DFT results

Q: What does HSE06 give for In2ScBN4 (space group R3m) (on the lattice of In2AlBN4)?
A: The computed smallest direct gap is 2.225 eV.

Q: What does r2SCAN+D3(BJ) give for triclinic CH₃N₃O₂Se (space group P1̄) (on the lattice of CH3N3O2S)?
A: The computed smallest direct gap is 3.939 eV.

Task: estimate the B1WC result for orthorhombic C₆H₁₈AlCl₃N₂ (space group Pnma) (+1% uniaxial strain along [100]).
Answer: computed smallest direct gap 7.373 eV

Q: What does DSH give for monoclinic C₂₁H₁₂OS₂ (space group P2/c)?
A: The computed smallest direct gap is 2.414 eV.

Q: What does DD-PBE0+SOC give for orthorhombic C₂H₆IAs (space group Pbca) (on the lattice of C2H6ISb)?
A: The computed smallest direct gap is 5.175 eV.

Q: What does r2SCAN+D3(BJ) give for monoclinic C₃H₆S (space group P2₁/c)?
A: The computed smallest direct gap is 2.061 eV.

Task: estimate the HSE06+D3(BJ) result for orthorhombic CH₃Cl₃Sn (space group Pnma).
Answer: computed smallest direct gap 5.160 eV

Q: What does MS-PBEl give for cubic Ca₂ScTaO₆ (space group Fm3̄m) (on the lattice of Ca2ScBiO6)?
A: The computed smallest direct gap is 3.393 eV.

Q: What does r2SCAN give for monoclinic Sr₂NiPdSe₄ (space group C2/m) (remark: doubtful: the gap is so narrow that the bands may be crossed or inverted)?
A: The computed smallest direct gap is 0.206 eV.

Task: estimate the r2SCAN+D4 result for triclinic C₁₈H₁₀Cl₂O₂S₂ (space group P1̄) (at 4.5 GPa) (remark: doubtful: the cell isn't fully relaxed).
Answer: computed smallest direct gap 1.265 eV
In experiments on C18H10Cl2O2S2 (P-1) at ambient pressure, the optical gap is 2.08 eV (295 K, optical spectroscopy).

Task: estimate the HSE06 result for monoclinic HfSn₂TiS₈ (space group C2/m) (+3.6% biaxial strain in the (001) plane, other dimensions held).
Answer: computed smallest direct gap 0.734 eV, energy relative to the unstrained cell 18.36 meV/atom and mean in-plane stress, positive in tension 3.555 GPa

Task: estimate the PBEsol result for rhombohedral InGa₆P₇ (space group R3m).
Answer: computed smallest direct gap 1.123 eV

Task: estimate the evGW0@r2SCAN result for Hf2PtS2Se4 (space group Cm) (-2% uniaxial strain along [001]).
Answer: computed smallest direct gap 1.811 eV

Task: estimate the r2SCAN+D3(BJ) result for triclinic C₁₆H₂Br₂F₁₀N₄ (space group P1̄) (at 2 GPa).
Answer: computed smallest direct gap 2.008 eV

Task: estimate the r2SCAN+D3(BJ) result for rhombohedral COS (carbonyl sulphide) (space group R3m) (at 3 GPa).
Answer: computed smallest direct gap 4.749 eV

Q: What does HSE06 give for Cs2Hg2Te3 (space group C2/m) (+1.5% shear strain between [100] and [010])?
A: The computed smallest direct gap is 0.971 eV, the energy relative to the unstrained cell is 0.231 meV/atom and the shear stress is 0.114 GPa.